formula  space group  case  functional  remark  highest optical phonon frequency at Γ [1/cm]  experimental value
trigonal NiLiO6I  P312  -  PET-OMAD-S (machine-learned potential)  without LO-TO splitting  663  -
orthorhombic BiIn3Ag2  Fmm2  -  PET-OMat-S (machine-learned potential)  without LO-TO splitting  138  -
trigonal ZnPb3S2Te2  P3m1  -  SevenNet-0 (machine-learned potential)  without LO-TO splitting  222  -
trigonal ScBaP2O8  P-3m1  -  PBEsol  without LO-TO splitting  1023  -
rhombohedral GaIr3Mg2  R-3m  -  HSE06  without LO-TO splitting  327  -
orthorhombic InAu2  Pnma  -  PET-OMat-S (machine-learned potential)  without LO-TO splitting  143  -
tetragonal SnZrBa2O6  P4/mmm  -  rigid-ion Morse (force field)  without LO-TO splitting  846  -
tetragonal Cu8W  I4/mmm  -  PET-OMat-S (machine-learned potential)  without LO-TO splitting  259  -
triclinic C11H7AuIN  P-1  -  rVV10  without LO-TO splitting  3110  -
tetragonal Cs3H2F  I4/mmm  -  PBEsol+D3  without LO-TO splitting  623  -
monoclinic C4H10F4GeS2  P2_1/c  at 6 GPa  HSE06+D3(BJ)  without LO-TO splitting  3259  -
monoclinic AlCo3WHf2Ge2  Pm  -  PET-OMat-S (machine-learned potential)  without LO-TO splitting  399  -
orthorhombic Ni3CoV4Si4  Pmm2  -  PBEsol  without LO-TO splitting  395  -
tetragonal Ni12NbZrSb2  I4/mmm  -  PET-OMat-S (machine-learned potential)  without LO-TO splitting  239  -
IrPtNiGa  P4/nmm  -  HSE06  doubtful; without LO-TO splitting  256  -
tetragonal AuIr3  I4/mmm  -  MACE-MPA-0 (machine-learned potential)  without LO-TO splitting  154  -
La2Ir3CuZn4  P-4m2  -  PBEsol  without LO-TO splitting  239  -
cubic In2MoNaF6  Fm-3m  -  MACE-MPA-0 (machine-learned potential)  without LO-TO splitting  482  -
tetragonal ScRhGeAl4  P4/mmm  -  PBEsol  without LO-TO splitting  367  -
rhombohedral In3MgBa4  R-3m  -  PET-OMat-S (machine-learned potential)  without LO-TO splitting  134  -
CI3F  Pnma  -  rVV10  without LO-TO splitting  923  -
AgInGa5  P4/mmm  -  HSE06  without LO-TO splitting  156  -
monoclinic RuCa3O6  C2/m  -  MACE-MPA-0 (machine-learned potential)  without LO-TO splitting  691  -
Na2FeC5N6H4O3  Pnnm  -  PBEsol  without LO-TO splitting  3677  highest zone-centre phonon 3630 cm⁻¹ (FTIR)
trigonal La2LuYO6  P-3m1  -  PBEsol  without LO-TO splitting  573  -
monoclinic Co3Pd2Mn  C2/m  -  PBEsol  without LO-TO splitting  270  -
ZrTiV3Ni  R3m  -  PET-OMat-S (machine-learned potential)  without LO-TO splitting  321  -
monoclinic TeAsI  C2/m  -  rev-vdW-DF2  without LO-TO splitting  207  -
orthorhombic ordered TaGa0.75Al0.25  Pmm2  -  HSE06  without LO-TO splitting  434  -
monoclinic C4H7BrINS2  Cc  at 6 GPa  r²SCAN+D3(BJ)  without LO-TO splitting  3228  -
cooperite (PtS)  -  -1.5% biaxial strain in the (001) plane  WC  without LO-TO splitting  474  -
tetragonal MgLiRbSe2  I-4m2  -  PBEsol  without LO-TO splitting  371  -